Simulation summary

When ZrW3SSe7 in P3m1 is calculated with PBE+D3(BJ), the mass density is 8.295 g/cc, the average distance from each atom to its closest neighbor is 2.553 angstrom, the lattice parameter along the a axis is 3.344 angstrom, the lattice parameter c is 25.37 angstrom and the mean distance between the zirconium site and the 6 closest atoms is 2.638 angstrom.
We ran PBEsol on PdF2 in P42/mnm (on the lattice of CoF2) and found that its density of states N(E) averaged over approximately E_F ± 0.2 eV is 0.663 states/eV per atom.
We ran PBE+U on InCrF5 in Cmcm and found that its mean atomic volume is 16 Å³ per atom.
We ran PBE on CuAg2Co in Pmm2 (at 3 GPa) and found that its density of states N(E) averaged over approximately E_F ± 0.2 eV is 0.915 states/eV per atom, its spin polarization around the Fermi energy is -66.71 % and its largest local spin magnetic moment μ_spin is 1.604 μB.
We ran PET-MAD-S 1.6 (machine-learned potential) on AlGaInN3 in Imm2 and found that its mean atomic volume is 10 Å³ per atom.
When AgO4I in I-42m is calculated with MACE-MPA-0+D3(BJ) (machine-learned potential), the mean atomic volume is 16 Å³ per atom. When AgO4I (I41/a) is measured, the volume is 14.51 Å³/atom (diffraction).
When TiTaRu2 in P4/mmm is calculated with PBE, the mean atomic volume is 15 Å³ per atom.
When ordered Ga0.5Al0.5N in P3m1 (-2% biaxial strain in the (0001) plane) is calculated with PBE, the direction-averaged hole mass m_h (harmonic mean) is 0.664 m_e, the strain energy per atom is 12.51 meV/atom and the average in-plane stress (σ_xx + σ_yy)/2 (tensile > 0) is -9.151 GPa.
We ran rVV10 on KO3Br in R3m (+1.5% shear strain between [0001] and [11-20]) and found that its calculated bandgap is 3.5 eV.
When YAlGa2N4 in Pm is calculated with PW91, the ΔH_f is -0.9 eV/atom.
When NaCl-type TlBr is calculated with rSCAN, the mean atomic volume is 37 Å³ per atom. Measurements on TlBr (Pm-3m) find a volume of 31.52 Å³/atom (diffraction).
We ran PBE on W2Hf4BN in P-3m1 and found that its mass density is 14.27 g/cc, its average distance from each atom to its closest neighbor is 2.466 angstrom, its lattice parameter along the a axis is 3.143 angstrom, its lattice parameter c is 15.06 angstrom and its mean distance between the tungsten site and the 12 closest atoms is 3.056 angstrom.
When TiCuPt in F-43m is calculated with EAM (force field) (remark: without LO-TO splitting), the top zone-centre optical mode is 272 1/cm.
When Co3Fe in Cmmm (-2.4% biaxial strain in the (001) plane) is calculated with LDA, the density of states N(E) averaged over approximately E_F ± 0.2 eV is 1.797 states/eV per atom, the Fermi-surface average of v_F is 2.834 10⁵ m/s, the spin polarization around the Fermi energy is 1.22 % and the largest local spin magnetic moment μ_spin is 0.077 μB.
When CuNiCo2 in Pmm2 is calculated with PBE, the density of states N(E) averaged over approximately E_F ± 0.2 eV is 1.006 states/eV per atom, the Fermi-surface average of v_F is 2.693 10⁵ m/s, the spin polarization around the Fermi energy is -69.09 % and the largest local spin magnetic moment μ_spin is 1.696 μB.
We ran PBEsol+U on Zr2TiHfO8 in I-42m (+0.75% biaxial strain in the (001) plane) and found that its strain energy per atom is 1.918 meV/atom and its average in-plane stress (σ_xx + σ_yy)/2 (tensile > 0) is 3.698 GPa.
When Bi2O2ICl in Pmn21 is calculated with MACE-MPA-0+D3(BJ) (machine-learned potential), the frequency of the lowest Γ-point optical mode (negative values denote imaginary frequencies) is 22.15 1/cm.
We ran PET-OMAD-S (machine-learned potential) on Pb3SrS2Se2 in R-3m and found that its frequency of the lowest Γ-point optical mode (negative values denote imaginary frequencies) is 35.88 1/cm.
When L12 Cu3Pd in Pm-3m (-3% biaxial strain in the (001) plane) is calculated with PBEsol, the density of states N(E) averaged over approximately E_F ± 0.2 eV is 0.355 states/eV per atom, the Fermi-surface average of v_F is 7.123 10⁵ m/s, the strain energy per atom is 14.39 meV/atom and the average in-plane stress (σ_xx + σ_yy)/2 (tensile > 0) is -6.673 GPa.
When ScGa2BN4 in P-6m2 is calculated with rev-vdW-DF2, the density of states N(E) averaged over approximately E_F ± 0.2 eV is 0.202 states/eV per atom.
We ran SevenNet-l3i5 (machine-learned potential) on HfVCN in R3m (-0.5% biaxial strain in the (0001) plane) and found that its mean atomic volume is 10 Å³ per atom.
We ran MACE-MPA-0 (machine-learned potential) on Al2BiLaO6 in P-3m1 and found that its mean atomic volume is 13 Å³ per atom.
We ran LDA on NbTaCs2O6 in P4/mmm (remark: doubtful) and found that its direction-averaged hole mass m_h (harmonic mean) is 0.548 m_e.
When MoWSSe3 in Cm is calculated with optB88-vdW (remark: doubtful: it includes the strain energy of another functional's geometry), the ΔH_f is -0.7 eV/atom.
When SbVO4 in I-4m2 is calculated with SevenNet-0 (machine-learned potential) (remark: not the ground state), the G_VRH is 47.32 GPa, the isotropic Young's modulus in the Voigt–Reuss–Hill (VRH) scheme is 127.3 GPa, the elastic stiffness c11 is 281.6 GPa, the elastic stiffness c12 is 77.20 GPa, the elastic stiffness c13 is 97.73 GPa and the elastic stiffness c33 is 160.9 GPa.
We ran r²SCAN on Se in C2/m and found that its Fermi-surface average of v_F is 6.058 10⁵ m/s.
When AlGa2ScO6 in R-3 (R-3 order with 100% unlike pairs) is calculated with LDA (remark: doubtful: it includes the strain energy of another functional's geometry), the ΔH_f is -2.9 eV/atom.
We ran PBEsol on LuLaO3 in P3m1 and found that its mean atomic volume is 14 Å³ per atom.
We ran PBE on cubic perovskite PbCsF3 and found that its mean atomic volume is 23 Å³ per atom. Measurements on PbCsF3 (Pm-3m) find a volume of 21.77 Å³/atom (diffraction).
When orthorhombic TiBaO3 (at 2.5 GPa) is calculated with LDA, the ε_∞ (isotropic average) is 6.306 and the n_∞ (orientational average) is 2.511. Experiment gives TiBaO3 (P4mm) at ambient pressure an electronic permittivity of 5.76 (square of refractive index). Experiment gives TiBaO3 (orthorhombic, Amm2) at ambient pressure a refractive index of 2.395 (at 589 nm, least principal value).
When ordered Al0.75Ga0.25N in P3m1 (at 3 GPa) is calculated with PBE, the direction-averaged hole mass m_h (harmonic mean) is 0.785 m_e.
When a sheet of PtSe2 (+1% uniaxial strain in its plane, at right angles to a shortest lattice vector) is calculated with r²SCAN, the frequency of the lowest Γ-point optical mode (negative values denote imaginary frequencies) is 176.6 1/cm.